Calculated properties

formula  symmetry  system  theory  result  measured
Zn2HfSnO6  #146  -  DFT (PBEsol)  cell length a 5.273 angstrom; c-axis lattice parameter 14.18 angstrom; ρ 7.646 g/cc; ⟨dNN⟩ 2.000 angstrom  -
Ti2NbN3  #71  -  DFT (PBE)  cell length a 3.041 angstrom; cell parameter along the b axis 4.311 angstrom; c-axis lattice parameter 9.161 angstrom; ρ 6.378 g/cc; ⟨dNN⟩ 2.128 angstrom  -
Be2SnSiN4  #82  -  DFT-LDA  cell length a 4.211 angstrom; c-axis lattice parameter 8.466 angstrom; ρ 4.886 g/cc; ⟨dNN⟩ 1.796 angstrom  -
CuCo2O4  #160  -  DFT (PBEsol)  cell length a 5.646 angstrom; c-axis lattice parameter 14.11 angstrom; ρ 6.278 g/cc; ⟨dNN⟩ 1.888 angstrom; d_min(Cu–first shell) 1.922 angstrom; longest Cu–neighbour distance in the first coordination sphere 2.000 angstrom  -
SrRu2Mn2O9  #63  -  PBE+U  cell length a 26.30 angstrom; cell parameter along the b axis 5.441 angstrom; c-axis lattice parameter 5.441 angstrom  -
ZrSiO4  #13  under 8 GPa pressure  DFT (PBEsol)  cell length a 5.431 angstrom; cell parameter along the b axis 5.341 angstrom; c-axis lattice parameter 5.164 angstrom; ρ 4.723 g/cc; ⟨dNN⟩ 1.804 angstrom; ⟨dNN⟩ (Zr site, 6-fold coordination) 2.054 angstrom  ZrSiO4 (phase not stated) at ambient pressure: density = 4.68 g/cm³
Cd2ZnS2Se  Imm2  -  DFT (PBEsol)  cell length a 4.069 angstrom; cell parameter along the b axis 12.16 angstrom; c-axis lattice parameter 5.796 angstrom; ρ 5.019 g/cc; ⟨dNN⟩ 2.410 angstrom  -
FeCoPdNi  #47  (100) in-plane biaxial strain of +1.5%  DFT (PBEsol)  cell length a 3.495 angstrom; cell parameter along the b axis 3.634 angstrom; c-axis lattice parameter 3.747 angstrom; ρ 9.767 g/cc; ⟨dNN⟩ 2.521 angstrom; d_min(Ni–first shell) 2.521 angstrom  -
CuRh2N2Cl2  #160  -  DFT (PBEsol)  cell length a 6.204 angstrom; c-axis lattice parameter 17.25 angstrom; ρ 6.383 g/cc; ⟨dNN⟩ 2.053 angstrom; d_min(Cl–first shell) 2.277 angstrom; longest Cl–neighbour distance in the first coordination sphere 2.628 angstrom  -
ordered GaP0.2As0.8  #82  (001) in-plane biaxial strain of -1.5%  DFT (PBE)  cell length a 8.873 angstrom; c-axis lattice parameter 5.769 angstrom; ρ 4.966 g/cc; ⟨dNN⟩ 2.427 angstrom; d_min(As–first shell) 2.466 angstrom; longest As–neighbour distance in the first coordination sphere 2.475 angstrom  -
AuAg3  Cmmm  -  DFT-LDA  cell length a 5.684 angstrom; cell parameter along the b axis 8.025 angstrom; c-axis lattice parameter 2.842 angstrom; ρ 13.33 g/cc; ⟨dNN⟩ 2.840 angstrom; d_min(Au–first shell) 2.840 angstrom  -
Sc2PCl3  P4/mmm  -  DFT (PBEsol)  cell length a 5.154 angstrom; c-axis lattice parameter 4.937 angstrom; ρ 2.877 g/cc; ⟨dNN⟩ 2.505 angstrom; d_min(Cl–first shell) 2.468 angstrom; longest Cl–neighbour distance in the first coordination sphere 2.577 angstrom  -
PtPdSi  #6  -  DFT (PBEsol)  cell length a 6.388 angstrom; cell parameter along the b axis 3.520 angstrom; c-axis lattice parameter 6.467 angstrom; ρ 12.93 g/cc; ⟨dNN⟩ 2.438 angstrom; lattice parameter β (conventional cell) 119.2 °  -
MgHf2O5  #63  ε_[001] = +1.5%, uniaxial  DFT (PBEsol)  cell length a 3.925 angstrom; cell parameter along the b axis 10.22 angstrom; c-axis lattice parameter 10.51 angstrom; ρ 7.265 g/cc; ⟨dNN⟩ 2.009 angstrom; d_min(Mg–first shell) 2.006 angstrom  -
SnBiSbTe4  #119  -  r2SCAN meta-GGA  cell length a 6.245 angstrom; c-axis lattice parameter 12.50 angstrom; ρ 6.538 g/cc; ⟨dNN⟩ 3.106 angstrom  -
BaCaTi2O6  #225  -  r2SCAN meta-GGA  cell length a 7.856 angstrom; ρ 5.056 g/cc; ⟨dNN⟩ 2.127 angstrom; d_min(O–first shell) 1.964 angstrom; longest O–neighbour distance in the first coordination sphere 1.964 angstrom  -
Al2AsSb  P3m1  +2% uniaxial strain along [0001]  DFT (PBE)  cell length a 4.201 angstrom; c-axis lattice parameter 7.089 angstrom; ρ 3.842 g/cc; ⟨dNN⟩ 2.560 angstrom; d_min(Al–first shell) 2.525 angstrom; longest Al–neighbour distance in the first coordination sphere 2.726 angstrom  -
YScSi2O7  #5  (001) in-plane biaxial strain of +3.6%  r2SCAN meta-GGA  cell length a 6.958 angstrom; cell parameter along the b axis 8.992 angstrom; c-axis lattice parameter 4.528 angstrom; ρ 3.631 g/cc; ⟨dNN⟩ 1.735 angstrom; d_min(Sc–first shell) 2.138 angstrom  -
Co4Cu3  #156  -  DFT (PBEsol)  cell length a 2.470 angstrom; c-axis lattice parameter 28.57 angstrom; ρ 9.381 g/cc; ⟨dNN⟩ 2.433 angstrom; d_min(Cu–first shell) 2.470 angstrom; longest Cu–neighbour distance in the first coordination sphere 2.539 angstrom  -
1T-PtSe2  P-3m1  -1.5% biaxial strain in the (0001) plane  PBE+D3(BJ)  cell length a 3.715 angstrom; c-axis lattice parameter 4.923 angstrom; ρ 9.963 g/cc; ⟨dNN⟩ 2.515 angstrom; d_min(Se–first shell) 2.515 angstrom; longest Se–neighbour distance in the first coordination sphere 2.515 angstrom  unstrained PtSe2 (P-3m1): a = 3.728, c = 5.031 Å (diffraction), density = 9.53 g/cm³
InGaSeTe  Fmmm  -  DFT (PBE)  cell length a 6.633 angstrom; cell parameter along the b axis 11.74 angstrom; c-axis lattice parameter 11.98 angstrom; ρ 5.568 g/cc; ⟨dNN⟩ 2.735 angstrom  -
Ge5Si  #119  -  DFT (PBEsol)  cell length a 3.990 angstrom; c-axis lattice parameter 16.91 angstrom; ρ 4.826 g/cc; ⟨dNN⟩ 2.436 angstrom  -
GeSi9C2  Cm  -  r2SCAN meta-GGA  cell length a 18.70 angstrom; cell parameter along the b axis 3.589 angstrom; c-axis lattice parameter 6.286 angstrom; ρ 2.916 g/cc; ⟨dNN⟩ 2.079 angstrom; lattice parameter β (conventional cell) 109.4 °  -
hcp Fe  -  -  DFT-LDA  cell length a 2.407 angstrom; c-axis lattice parameter 3.804 angstrom; ρ 9.719 g/cc; ⟨dNN⟩ 2.356 angstrom; d_min(Fe–first shell) 2.356 angstrom; longest Fe–neighbour distance in the first coordination sphere 2.407 angstrom  Fe (Im-3m): density = 7870 kg/m³ (at STP)
Ba2TiSnO6  #123  -  DFT (PBEsol)  cell length a 5.732 angstrom; c-axis lattice parameter 4.073 angstrom; ρ 6.667 g/cc; ⟨dNN⟩ 2.169 angstrom; d_min(Ba–first shell) 2.866 angstrom; longest Ba–neighbour distance in the first coordination sphere 2.874 angstrom  -
Ruddlesden-Popper Sr2TiO4  #139  -  r2SCAN meta-GGA  cell length a 3.894 angstrom; c-axis lattice parameter 12.61 angstrom; ρ 4.985 g/cc; ⟨dNN⟩ 2.112 angstrom; d_min(O–first shell) 1.947 angstrom; longest O–neighbour distance in the first coordination sphere 1.991 angstrom  a = 3.885, c = 12.59 Å (powder diffraction), density = 4.7 g/cm³
EuCu12Zn  #226  -  PBE+U  cell length a 11.71 angstrom  -
ordered Hf0.5Ti0.5Si  #11  ε_[100] = -1.6%, uniaxial  DFT (PBE)  cell length a 5.059 angstrom; cell parameter along the b axis 3.725 angstrom; c-axis lattice parameter 6.780 angstrom; ρ 7.345 g/cc; ⟨dNN⟩ 2.527 angstrom; d_min(Ti–first shell) 2.603 angstrom  -
BaSr2Ti3O9  P-3m1  +1.5% biaxial strain in the (0001) plane  DFT (PBEsol)  cell length a 5.632 angstrom; c-axis lattice parameter 6.729 angstrom; ρ 5.392 g/cc; ⟨dNN⟩ 2.130 angstrom; d_min(O–first shell) 1.971 angstrom; longest O–neighbour distance in the first coordination sphere 1.980 angstrom  -
AlB3P4  #215  -  r2SCAN meta-GGA  cell length a 4.805 angstrom; ρ 2.743 g/cc; ⟨dNN⟩ 2.060 angstrom  -
MoSeTe  #156  (0001) in-plane biaxial strain of -0.75%  PBE+D3(BJ)  cell length a 3.360 angstrom; c-axis lattice parameter 26.52 angstrom; ρ 7.753 g/cc; ⟨dNN⟩ 2.606 angstrom; d_min(Mo–first shell) 2.535 angstrom; longest Mo–neighbour distance in the first coordination sphere 2.705 angstrom  -
Ge2Si3C3Sn2  R3m  +1.6% biaxial strain in the (0001) plane  DFT (PBE)  cell length a 3.685 angstrom; c-axis lattice parameter 44.98 angstrom; ρ 4.736 g/cc; ⟨dNN⟩ 2.118 angstrom; d_min(Ge–first shell) 2.334 angstrom; longest Ge–neighbour distance in the first coordination sphere 2.398 angstrom  -